Measurements on Pd (Fm-3m) find a volume of 14.71 Å³/atom (diffraction). According to TM, dhcp palladium in P63/mmc has an atomic volume of 15 Å3/atom.
At the PBEsol level, tetragonal MgNiP in P4/nmm shows an atomic volume of 14 Å3/atom.
According to PBEsol, rhombohedral In2LaO6Sc in R-3 has a stiffness matrix element C33 of 188.9 GPa, a stiffness matrix element C44 of 43.56 GPa, a Poisson's ratio from the Hill-averaged bulk and shear moduli of 0.309, an isotropic aggregate V_P of 5.932 km/s, an isotropic aggregate V_S of 3.118 km/s and an elastic Debye temperature θ_D of 421.4 K.
When CdIn2S4 (spinel, Fd-3m) is measured, the smallest direct gap is 2.62 eV (300 K, allowed transition, optical). At the HSE06@PBE level, tetragonal cadmium indium sulfide in I-4 shows a theoretical minimum direct band gap of 2.414 eV.
At the PBEsol+D3(BJ) level, rhombohedral S2Sb2Se in R3m shows an atomic volume of 23 Å3/atom.
At the HISS level, trigonal Al6PdY2 in P-3m1 shows a theoretical band gap of 0.0 eV.
At the PET-OMAD-S (machine-learned potential) level, tetragonal RuZr2 in I4/mmm shows a lowest optical-branch frequency at the BZ center (negative for an imaginary mode) of 157.4 cm^-1.
At the AM05 level, orthorhombic MgPt2Ti2 in Immm shows an atomic volume of 16 Å3/atom.
At the PBEsol level, cubic CoV in Pm-3m shows an atomic volume of 12 Å3/atom.
According to mBEEF, orthorhombic CuLa4Ru in Cmmm (remark: doubtful: it includes the strain energy of another functional's geometry) has a ΔE_f of -0.2 eV atom⁻¹.
At the PET-OMat-S (machine-learned potential) level, LaCoIrGe2 in I-4m2 shows a Voigt–Reuss–Hill shear modulus of 64.45 GPa, a polycrystalline Young's modulus (Hill) of 162.8 GPa, a stiffness matrix element C11 of 201.8 GPa, a stiffness matrix element C12 of 75.90 GPa, a stiffness matrix element C13 of 82.48 GPa and a stiffness matrix element C33 of 152.0 GPa.
At the PET-OMAD-S (machine-learned potential) level, cubic BaNbO3 shows a Voigt–Reuss–Hill shear modulus of 91.13 GPa, a polycrystalline Young's modulus (Hill) of 233.5 GPa, a stiffness matrix element C11 of 336.8 GPa, a stiffness matrix element C12 of 98.55 GPa, a stiffness matrix element C44 of 76.10 GPa and a Poisson's ratio from the Hill-averaged bulk and shear moduli of 0.281.
At the PBEsol level, cubic GeNb4Sn3 in P-43m shows a lowest optical-branch frequency at the BZ center (negative for an imaginary mode) of -70.60 cm^-1.
At the PBEsol level, cubic GeLiRhZr in F-43m shows a theoretical minimum direct band gap of 1.921 eV.
According to r2SCAN, B2 InPd (ε = +2.25% along [111], all other strain components zero) has a DOS within ~0.2 eV of E_F of 0.323 states/eV per atom, a Fermi-surface average of v_F of 10.86 10⁵ m/s, an energy difference ΔE with respect to the unstrained lattice of 4.933 meV/atom and a stress along the uniaxial loading direction (positive for tension) of 4.148 GPa.
At the PBEsol level, K2NiF4-type barium orthostannate (strained +1.5% in shear between [001] and [100]) shows a theoretical minimum direct band gap of 3.157 eV.
According to PET-MAD-S 1.6 (machine-learned potential), orthorhombic CNTi2Zr2 in Cmmm has a max. Γ phonon freq. (computed cell) of 619.5 cm^-1 and a Zr4CN–Ti4CN mixing energy (Cmmm endmembers as reference) of 10.72 meV/atom.
At the HSE12s level, monoclinic SSeTe4Zr2 in Pm shows a DOS within ~0.4 eV of E_F of 0.125 states/eV per atom.
At the HSE06 level, HfZr5As8 in I-4 shows a theoretical band gap of 0.0 eV.
According to PET-OMat-S (machine-learned potential), Ca4Bi2O in I4/mmm has an atomic volume of 27 Å3/atom.
At the PBEsol level, orthorhombic AgInSr in Imm2 shows a ΔE_f of -0.4 eV atom⁻¹.
According to r2SCAN, tetragonal Ca4O5Pb in I4/m has a ΔE_f of -2.8 eV atom⁻¹.
Measurements on Sr2Ge (Pnma) find a volume of 33.67 Å³/atom (diffraction). According to r2SCAN, cubic distrontium germanide in Fm-3m has an atomic volume of 37 Å3/atom.
According to GW (G₀W₀@r2SCAN), monoclinic Br4HgPbTl2 in C2/m has a theoretical minimum direct band gap of 3.551 eV.